Simulation summary

Crystal & Space group & Case & experiment & Theory & Remark & Result \\
\hline
CdAs2 & I4122 & -0.8% uniaxial strain along [001] & - & DFT-LDA & without LO-TO splitting & top optical phonon 258 cm⁻¹ \\
YTiAl & P4/nmm & - & - & r²SCAN+SOC & - & volume 22.7 Å³ per atom \\
Hf$_{4}$N & Cmmm & in the Ti$_{4}$N lattice & - & r²SCAN & - & density of states within about 0.2 eV of the Fermi level 0.432 states/eV per atom \\
CaMgSbCl & R$\bar{3}$m & - & - & r²SCAN+D3(BJ) & - & computed smallest direct gap 2.495 eV \\
Hf$_{4}$CN$_{3}$ & Cmmm & - & - & SevenNet-l3i5 (machine-learned potential) & - & volume 11.9 Å³ per atom \\
NbCuZn & P-6m2 & - & - & revTPSS & - & energy of formation 0.02 eV per atom \\
BeZnSn$_{2}$As$_{4}$ & I$\bar{4}$2m & - & - & r²SCAN & - & volume 23.7 Å³ per atom \\
Cu$_{2}$InGa & P4/mmm & - & - & HSE & - & density of states within about 0.2 eV of the Fermi level 0.270 states/eV per atom \\
BaCa3Zn2 & P4mm & on the lattice of BaSr3Zn2 & - & HISS & - & computed band gap 0.00 eV \\
La$_{2}$Ir$_{2}$GeSi & P4mm & - & - & r²SCAN & - & density 9.524 g/cm³; mean distance to the nearest neighbour 2.678 Å; lattice constant a 4.141 Å; lattice constant c 7.759 Å; mean distance from the Ir site to its 4 nearest neighbours 2.489 Å \\
AlPSnS & P3m1 & - & - & DFT-LDA & doubtful & static permittivity 11.7 \\
B$_{2}$NP & P3m1 & (11$\bar{2}$0) in-plane biaxial strain of +3% & - & MACE-MPA-0 (machine-learned potential) & - & energy relative to the unstrained cell 21.65 meV/atom; mean in-plane stress, positive in tension 12.81 GPa \\
InAl3O6 & R-3 & - & - & PET-MAD-S 1.6 (machine-learned potential) & - & bulk modulus 195 GPa \\
HfGeO4 & I-4m2 & - & - & PET-MAD-S 1.6 (machine-learned potential) & - & shear modulus (Hill average) 49.12 GPa; Young's modulus (Hill average) 135.9 GPa; elastic constant C11 316.6 GPa; elastic constant C12 126.6 GPa; elastic constant C13 150.7 GPa; elastic constant C33 267.7 GPa \\
CdZn4Se3Te2 & R3m & - & - & HSE & doubtful: it includes the strain energy of another functional's geometry & energy of formation -0.70 eV per atom \\
In$_{3}$AlSbP$_{3}$ & Pmm2 & - & - & r²SCAN & without LO-TO splitting & top optical phonon 391 cm⁻¹ \\
Li$_{2}$CaOSe & P4/mmm & - & - & GGA-PBEsol & - & bulk modulus 65 GPa \\
Mg$_{5}$Se$_{2}$Te$_{3}$ & I$\bar{4}$m2 & - & - & GGA-PBEsol & doubtful & hole mass (harmonic mean over directions) 0.492 m_e \\
WMoSi$_{2}$C$_{4}$ & P3m1 & [0001] axis strained uniaxially by +2% & - & r²SCAN & - & volume 11.6 Å³ per atom \\
VNbWC$_{3}$ & I4mm & [100] axis strained uniaxially by +1.5% & - & r²SCAN & - & density of states within about 0.2 eV of the Fermi level 0.461 states/eV per atom; energy relative to the unstrained cell 3.387 meV/atom; uniaxial stress, positive in tension 6.959 GPa \\
TaNO & I4$_{1}$md & - & TaNO (C2/m): smallest direct gap 2.59 eV (powder, optical) & MS0 & - & computed smallest direct gap 2.211 eV \\
PtTe & R$\bar{3}$m & (0001) plane strained biaxially by +1.6%, remaining dimensions unchanged & - & HISS & - & density of states within about 0.2 eV of the Fermi level 0.373 states/eV per atom; mean Fermi velocity 9.376 10⁵ m/s \\
Ba$_{2}$SrRuO$_{6}$ & I4/m & - & - & r²SCAN & not the ground state & net moment 0.20 μB per atom \\
Pd$_{5}$Ge & C2/m & in the Cu$_{5}$Ge lattice & - & PET-OMat-S (machine-learned potential) & without LO-TO splitting & top optical phonon 325 cm⁻¹ \\
Cs$_{2}$PdH$_{3}$Cl & Amm2 & - & - & GGA-PBEsol & - & lowest optical phonon at the zone centre (negative if imaginary) 50.11 cm⁻¹; mean electronic relative permittivity 3.300; long-wavelength refractive index (mean over directions) 1.817 \\
Ga$_{2}$AlN$_{2}$Sb & Cm & - & - & GGA-PBEsol & - & lattice constant a 12.52 Å; lattice constant b 3.164 Å; lattice constant c 5.023 Å; density 5.715 g/cm³; mean distance to the nearest neighbour 2.075 Å; β of the conventional cell 112.6 ° \\
InAl$_{4}$N$_{5}$ & I$\bar{4}$ & - & - & DFT-LDA & - & mean electron mass 0.28 electron masses \\
NbWAl & Cmcm & - & - & PET-OMat-S (machine-learned potential) & - & energy of formation -0.09 eV per atom \\
Li$_{2}$ZnI$_{4}$ & Cmmm & - & - & r²SCAN & - & density 4.622 g/cm³; mean distance to the nearest neighbour 2.901 Å; lattice constant a 8.521 Å; lattice constant b 11.92 Å; lattice constant c 4.150 Å; mean distance from the Zn site to its 6 nearest neighbours 2.873 Å \\
ScSe & F$\bar{4}$3m & - & ScSe (Fm-3m): volume 20.09 Å³/atom (diffraction) & rSCAN & - & volume 27.2 Å³ per atom \\
SnGe$_{3}$Se$_{4}$ & Pm & - & - & DFT-LDA & - & lowest optical phonon at the zone centre (negative if imaginary) 34.78 cm⁻¹ \\
Rb$_{2}$PbCd$_{2}$Te$_{4}$ & C2/m & - & - & r²SCAN & - & lowest optical phonon at the zone centre (negative if imaginary) 30.12 cm⁻¹ \\